PET-OMat-S (machine-learned potential) run on rocksalt scandium monosulfide [#225] finished: bulk modulus = 97 GPa
r2SCAN meta-GGA run on wurtzite cadmium telluride, wurtzite-type initial configuration finished: bulk modulus = 40 GPa [measured: CdTe (zincblende, F-43m): bulk modulus 42 GPa (powder, high-pressure XRD)]